DFT results

Li₂AuGa (F4̄3m, #216), (110) face, 8.7 Å film | r²SCAN+D3(BJ) | computed band gap 0.00 eV
NbWSSe₃ (P3m1, #156), neutral W vacancy, 24-atom cell | PBE+D3(BJ) | electronic density of states near the Fermi level (within about 0.4 eV) 0.696 states/eV per atom
SbAs₄ (C2/m, #12), neutral Sb vacancy, 30-atom cell | DFT (PBEsol) | electronic density of states near the Fermi level (within about 0.4 eV) 0.245 states/eV per atom
Cd₂SeTe (P3m1, #156), (112̄0) face, 4.5 Å film | revPBE | γ_surf 0.12 J m⁻²
Cu₂BrCl (P4̄m2, #115) | PET-OMAD-S+D3(BJ) (machine-learned potential) | Voigt–Reuss–Hill shear modulus 9.49 GPa | Hill-averaged Young's modulus 27.17 GPa | formation energy referenced to the F4̄3m phases of CuCl and CuBr 2.329 meV/atom | Poisson's ratio from the Hill-averaged bulk and shear moduli 0.431 | aggregate compressional wave velocity V_P 3.878 km s⁻¹ | v_t (polycrystal) 1.352 km s⁻¹
In₅N₂P₃ (Imm2, #44) | DFT (PBE) | computed band gap 0.00 eV
FeB-type TiSi (Pnma) | DFT (PBEsol) | cell length a 6.451 Å | b-axis length 3.622 Å | c lattice constant 4.963 Å | mass density 4.351 g cm⁻³ | mean distance to the closest neighbouring atom 2.467 Å | minimum interatomic distance 2.390 Å; vs experiment: a = 6.55, b = 3.64, c = 4.99 Å (published cell of synthetic TiSi, on the paper's own axes), density 4.21 g/cm³ (X-ray)
ZnCd3O4 (Pm-3m) | SevenNet-l3i5 (machine-learned potential) | mean atomic volume 13.0 Å³/atom
In3Ga2 (I4/mmm), Sn substituting for In (12-fold site), 1 in 15 | PBE+D3(BJ) (remark: doubtful: it includes the strain energy of another functional's geometry) | ΔE_sub 0.08 eV
alpha-Li₂O, Na incorporated on the Li sublattice, 1 in 16 | DFT (PBEsol) | ΔE_sub 1.80 eV
bcc Cr, (111) face, 5.7 Å film | PET-OMat-S (machine-learned potential) | γ_surf 3.57 J m⁻²; vs experiment: Cr (bcc, Im-3m): mean surface energy 2.2 J/m²
Mg₃Au (P6₃/mmc, #194), (0001) face, 17.0 Å film | SevenNet-l3i5 (machine-learned potential) | γ_surf 0.63 J m⁻²
LiC (Immm, #71), neutral Li vacancy, under -1% of biaxial strain in the (001) plane, 64-atom cell | DFT (PBE) (remark: doubtful) | net spin magnetization integrated over the cell 0.924 Bohr magnetons
LaTa3O9 (C2/m) | SevenNet-0 (machine-learned potential) | formation energy -3.09 eV per atom
δ-WN | DFT (PBE) | mean atomic volume 10.2 Å³/atom; vs experiment: volume 10.23 Å³/atom (diffraction)
NaH (Fm-3m), (110) surface, 6.8 Å film | hybrid DFT (HSE06) | ionisation energy 4.94 eV